When SnCuAg2 [Pmm2] is calculated with DFT-PBEsol, the mean atomic volume is 16.8 Å³/atom.
When Cd2Be [Amm2] is calculated with DFT-PBE, the computed bandgap is 0.00 eV.
We ran DFT-PBEsol on CrWO6 [P4cc] (at 2.5 GPa) (remark: doubtful) and found that its lattice parameter a is 4.933 angstrom, its lattice parameter c is 7.894 angstrom, its crystal density is 5.738 g cm⁻³, its average nearest-neighbor distance ⟨dNN⟩ is 1.729 angstrom and its average nearest-neighbor distance at the 5-coordinate Cr site is 1.742 angstrom.
When FeBiO3 [R3m] is calculated with RPBE, the net spin moment is 0.66 μ_B/atom. In the lab, FeBiO3 (perovskite) shows a saturation moment per atom of 0.01 μB (in a saturating field, 5 K, weak ferromagnetism of canted antiferromagnet, epitaxial film, SQUID magnetometry).
We ran GFN1-xTB (tight binding) on SiGe [P-6m2] (-1% uniaxial strain along [11-20]) (remark: without LO-TO splitting) and found that its ω_max(Γ) is 382 cm^-1. Experiment gives Si0.5Ge0.5 (diamond-type random alloy, Fd-3m) a highest zone-centre phonon of 490 cm⁻¹ (film, 300 K, Raman scattering).
When Be2RbBO3F2 [R32] (-3.6% biaxial strain in the (0001) plane) is calculated with PBE0@PBE, the computed bandgap is 8.38 eV. In experiments on unstrained Be2RbBO3F2 (R32), the optical gap is 7.75 eV (UV absorption edge).
When 4H-GeC [P63mc] (+2% biaxial strain in the (0001) plane) is calculated with GFN1-xTB (tight binding), the computed bandgap is 2.67 eV.
When PtHfSiP [P4/nmm] is calculated with MACE-MPA-0 (machine-learned potential), the ΔHf is -0.63 eV per atom.
We ran PET-MAD-S 1.6 (machine-learned potential) on W4CS [I-4m2] and found that its lowest zone-centre optic mode frequency (negative when imaginary) is -117.0 cm^-1.
When W3Mo3PtAg [Pmmm] is calculated with DFT-PBEsol, the B0 is 282 GPa.
We ran DFT-r2SCAN on Hg2CdMgSe4 [Pmm2] and found that its ΔHf is -0.67 eV per atom.
When B2 AlCo (at 9 GPa) is calculated with DFT-PBEsol, the mean atomic volume is 10.9 Å³/atom.
We ran DFT-r2SCAN on TlYO3 [R32] and found that its ΘD (elastic) is 323.6 K.
When Sb4S3Te3 [C2/m] (-1.2% uniaxial strain along [001]) is calculated with SevenNet-0+D3(BJ) (machine-learned potential), the energy relative to the unstrained structure is 0.399 meV/atom and the uniaxial stress σ (positive in tension) is -0.368 GPa.
When K2NiF4-type CoLa2O4 is calculated with SevenNet-l3i5 (machine-learned potential), the mean atomic volume is 13.9 Å³/atom. As measured, CoLa2O4 (Cmce) has a volume of 13.50 Å³/atom (diffraction).
We ran MACE-MPA-0 (machine-learned potential) on GdLaO3 [P3m1] (-1% biaxial strain in the (0001) plane) and found that its energy relative to the unstrained structure is 2.349 meV/atom and its average in-plane stress (tensile positive) is -2.461 GPa.
We ran DFT-r2SCAN on GaInPSb [Pmm2] and found that its mean atomic volume is 27.2 Å³/atom.
When VZrHfSe6 [P3m1] is calculated with DFT-PBE (remark: doubtful: it includes the strain energy of another functional's geometry), the ΔHf is -0.79 eV per atom.
When BiSbS3 [Cm] is calculated with PBE+D3(BJ), the crystal density is 5.856 g cm⁻³, the average nearest-neighbor distance ⟨dNN⟩ is 2.570 angstrom, the lattice parameter a is 14.24 angstrom, the unit-cell parameter b is 3.848 angstrom, the lattice parameter c is 8.860 angstrom and the angle β between the conventional lattice vectors a and c is 94.11 degrees.
We ran PET-OMat-S (machine-learned potential) on CdTiN2 [R-3m] and found that its lowest zone-centre optic mode frequency (negative when imaginary) is -221.4 cm^-1.
When Al2Ca [P6/mmm] (started as P6/mmm) is calculated with DFT (LDA) (remark: doubtful: it includes the strain energy of another functional's geometry), the ΔHf is -0.28 eV per atom. In the lab, Al2Ca (Fd-3m) shows a formation enthalpy of -100 kJ/mol.
We ran PBE+D3(BJ) on Al5Ga5C6As2 [P3m1] and found that its N(E) within ~0.4 eV of EF is 0.113 states/eV per atom.
When W2MoSi6 [C222] (+0.75% uniaxial strain along [100]) is calculated with PET-OMAD-S (machine-learned potential), the energy relative to the unstrained structure is 0.790 meV/atom and the uniaxial stress σ (positive in tension) is 2.529 GPa.
We ran DFT-PBE on SnCdAgIr [P21] (+0.8% biaxial strain in the (100) plane) and found that its mean atomic volume is 19.5 Å³/atom.
When rutile (TiO2) is calculated with vdW-DF2, the mean atomic volume is 11.2 Å³/atom. Measurements on it find a volume of 10.41 Å³/atom (diffraction).
When Zn2Hg2Se2TeS [P3m1] is calculated with PET-MAD-S 1.6 (machine-learned potential), the lowest zone-centre optic mode frequency (negative when imaginary) is 22.48 cm^-1.
When Hg5Rh2Fe2 [Fmmm] is calculated with DFT-PBE, the net spin moment is 0.69 μ_B/atom.
When Pb6SeTe5 [C2/m] is calculated with GFN1-xTB (tight binding), the mean atomic volume is 29.3 Å³/atom.
When Si3C [R3m] (-2% uniaxial strain along [0001]) is calculated with DFT-PBEsol (remark: doubtful: the k-mesh, or the interpolation on it, may be too coarse), the lattice parameter a is 3.334 angstrom, the crystal density is 2.817 g cm⁻³, the average nearest-neighbor distance ⟨dNN⟩ is 2.007 angstrom, the min. C–1NN distance is 1.894 angstrom and the first-shell C bond distance (max.) is 1.996 angstrom.
We ran DFT-r2SCAN on Ta3HfC4 [Pm-3m] (+3% biaxial strain in the (111) plane) and found that its N(E) within ~0.2 eV of EF is 0.278 states/eV per atom, its energy relative to the unstrained structure is 38.36 meV/atom and its average in-plane stress (tensile positive) is 17.40 GPa.
When NaSi [Pm-3m] is calculated with PET-MAD-S 1.6 (machine-learned potential), the energy relative to the C2/c phase is 537.7 meV/atom.
We ran DFT-r2SCAN on YNbCoAu [Amm2] and found that its ΔHf is -0.14 eV per atom.